Simulation summary

## BiCuPdSe3 (space group No. 19)
r²SCAN results
cell volume per atom: 23.1 Å^3/atom
measured: volume 22.66 Å³/atom (diffraction)

## Sc2SbS (space group Pnma)
r²SCAN results
transport spin polarization (negative if minority spins dominate): 0.00 %
smallest principal plasma frequency: 1.48 eV
ħω_p (largest principal component): 2.55 eV
resistivity scaling figure of merit ρ_0 × λ: 35.0 10⁻¹⁶ Ω m²
product of bulk resistivity and mean free path along the most favourable axis: 26.3 10⁻¹⁶ Ω m²
resistivity × electron MFP, worst axis: 78.6 10⁻¹⁶ Ω m²